{"formula": "epsilon-gallium monotelluride", "xc": "rev-vdW-DF2", "C33 [GPa]": 28.85, "C44 [GPa]": 9.65, "VRH Poisson's ratio": 0.241}
{"formula": "GaAl3O6", "sg": "R3", "case": "biaxial ε_∥ = -2.4%, (0001) plane", "xc": "DFT (PBE)", "E_strained − E_unstrained [meV/atom]": 18.23, "mean in-plane stress σ_∥ (positive = tensile) [GPa]": -13.50}
{"formula": "trigonal tellurium", "sg": "P3221", "case": "[11-20] axis strained uniaxially by -0.8%", "xc": "PBEsol+D3", "remark": "without LO-TO splitting", "highest-frequency Γ mode without LO–TO splitting [cm^-1]": 130, "measured": "unstrained Te (P3221): highest zone-centre phonon 142 cm⁻¹ (Raman)"}
{"formula": "HfZrTi2Si8", "sg": "Cm", "case": "+0.5% biaxial strain in the (001) plane", "xc": "DFT (PBE)", "N(E) within ~0.4 eV of E_F [states/eV per atom]": 0.286, "E_strained − E_unstrained [meV/atom]": 0.708, "mean in-plane stress σ_∥ (positive = tensile) [GPa]": 1.530}
{"formula": "HSbTe3", "sg": "R-3", "xc": "r2SCAN meta-GGA", "remark": "doubtful: it includes the strain energy of another functional's geometry", "formation energy [eV per atom]": 0.28}
{"formula": "BNT", "sg": "P4mm", "xc": "HSE06 hybrid DFT", "calculated electronic band gap [eV]": 4.13, "measured": "Na0.5Bi0.5TiO3 (alloy, R3c): optical gap 3.03 eV (ceramic, UV-visible)"}
{"formula": "WV2MoO10", "sg": "P-4", "case": "[100] axis strained uniaxially by -1%", "xc": "mBJ", "total magnetic moment per atom [μB per atom]": 0.14}
{"formula": "HfTaAlC", "sg": "P-3m1", "case": "P-3m1 ordered phase, 17% dissimilar pairs", "xc": "TPSS", "remark": "doubtful: it includes the strain energy of another functional's geometry", "energy measured from that of the P-3m1 ordering with an unlike-pair fraction of 0% [meV/atom]": -16.52}
{"formula": "Sc2YAlO6", "sg": "R3", "xc": "MACE-MPA-0 (machine-learned potential)", "mean atomic volume [Å³/atom]": 11.8}
{"formula": "Zr3CN2", "sg": "Immm", "case": "[001] axis strained uniaxially by -2%", "xc": "DFT (PBEsol)", "mean atomic volume [Å³/atom]": 11.9}
{"formula": "C15 LaNi2", "case": "biaxial ε_∥ = -3%, (001) plane", "xc": "PET-OMAD-S (machine-learned potential)", "remark": "without LO-TO splitting", "highest-frequency Γ mode without LO–TO splitting [cm^-1]": 253}
{"formula": "cadmium dichloride", "sg": "R-3m", "case": "biaxially strained by +1.5% in the (0001) plane, cell otherwise fixed", "xc": "DFT-LDA", "softest optical mode frequency at q = 0 (negative if unstable) [cm^-1]": 134.5}
{"formula": "CaZnAsI", "sg": "Pmm2", "xc": "DFT (PBE)", "mean atomic volume [Å³/atom]": 36.4}
{"formula": "B2 LuAu", "sg": "Pm-3m", "case": "+3% biaxial strain in the (001) plane, other dimensions held", "xc": "DFT (PBEsol)", "remark": "doubtful", "E_strained − E_unstrained [meV/atom]": 21.89}
{"formula": "Ga3Al2P3As2", "sg": "R3m", "xc": "SCAN", "calculated direct band gap [eV]": 1.547}
{"formula": "Zn3S2Se", "sg": "I-4m2", "case": "biaxial ε_∥ = -1.5%, (001) plane", "xc": "r2SCAN meta-GGA", "unit cell dimension a [Å]": 3.816, "lattice constant c [Å]": 16.72, "density ρ [g cm⁻³]": 4.626, "mean nearest-neighbour distance [Å]": 2.349, "d_min(Zn–first shell) [Å]": 2.334, "longest Zn–neighbour distance in the first coordination sphere [Å]": 2.421}
{"formula": "18R-zinc monosulfide", "sg": "R3m", "case": "[0001] axis strained uniaxially by -1%", "xc": "WC", "hole conductivity effective mass (directional harmonic mean) [mₑ]": 0.401, "measured": "unstrained ZnS (phase not stated): hole mass 0.58 m_e (300 K, zincblende and wurtzite not distinguished)"}
{"formula": "scheelite-type NaO4I", "xc": "GW (G0W0 from PBE)", "calculated direct band gap [eV]": 4.365}
{"formula": "Mg2Bi", "sg": "Fm-3m", "xc": "DFT (PBE)", "density ρ [g cm⁻³]": 4.710, "mean nearest-neighbour distance [Å]": 3.090, "unit cell dimension a [Å]": 7.135, "average of the 8 shortest interatomic distances from the Bi site [Å]": 3.090}
{"formula": "PbZrO3", "sg": "Cmcm", "case": "+2.4% uniaxial strain along [100], other dimensions held", "xc": "r2SCAN meta-GGA", "E_strained − E_unstrained [meV/atom]": 6.261, "uniaxial stress σ (positive in tension) [GPa]": 6.005}
{"formula": "SnSi7C8", "sg": "P3m1", "xc": "PET-OMat-S (machine-learned potential)", "softest optical mode frequency at q = 0 (negative if unstable) [cm^-1]": 69.44}
{"formula": "Sb4STe5", "sg": "Pm", "case": "[001] axis strained uniaxially by +1.5%", "xc": "PBE+D3(BJ)", "mean atomic volume [Å³/atom]": 30.5}
{"formula": "Cu2CdSnO4", "sg": "C2/m", "case": "-1% biaxial strain in the (001) plane", "xc": "PBE+D3(BJ)", "mean atomic volume [Å³/atom]": 14.3}
{"formula": "Al4P2AsSb", "sg": "Pmm2", "case": "uniaxial strain ∥ [010]: +2%, transverse dimensions constant", "xc": "r2SCAN meta-GGA", "E_strained − E_unstrained [meV/atom]": 4.033, "uniaxial stress σ (positive in tension) [GPa]": 2.779}
{"formula": "Ga2Al2SbAs3", "sg": "Fmm2", "case": "at p = 1 GPa", "xc": "DFT (PBEsol)", "unit cell dimension a [Å]": 8.154, "cell length b [Å]": 8.153, "lattice constant c [Å]": 11.50, "density ρ [g cm⁻³]": 4.691, "mean nearest-neighbour distance [Å]": 2.468, "d_min(Al–first shell) [Å]": 2.444}
{"formula": "WMo3S8", "sg": "Pmm2", "xc": "rev-vdW-DF2", "mean atomic volume [Å³/atom]": 17.9}
{"formula": "SnGe3", "sg": "P-3m1", "case": "biaxial ε_∥ = +1.6%, (0001) plane", "xc": "RPBE", "calculated electronic band gap [eV]": 0.00}
{"formula": "Zr2SSe2Te", "case": "2D slab", "xc": "DFT (PBE)", "remark": "doubtful", "N(E) within ~0.2 eV of E_F [states/eV per atom]": 0.126}
{"formula": "HfVN2", "sg": "R-3m", "xc": "PET-OMAD-S (machine-learned potential)", "mean atomic volume [Å³/atom]": 10.0}
{"formula": "Mo2SbS2", "sg": "P21/m", "case": "biaxial ε_∥ = -2%, (001) plane", "xc": "r2SCAN meta-GGA", "N(E) within ~0.2 eV of E_F [states/eV per atom]": 0.313}
{"formula": "β-CoGa", "xc": "PET-MAD-S 1.6 (machine-learned potential)", "mean atomic volume [Å³/atom]": 11.4, "measured": "volume 11.92 Å³/atom (diffraction)"}
{"formula": "InSc3N4", "sg": "P-6m2", "xc": "PBE+D3(BJ)-ATM", "CBM effective mass [mₑ]": 0.26}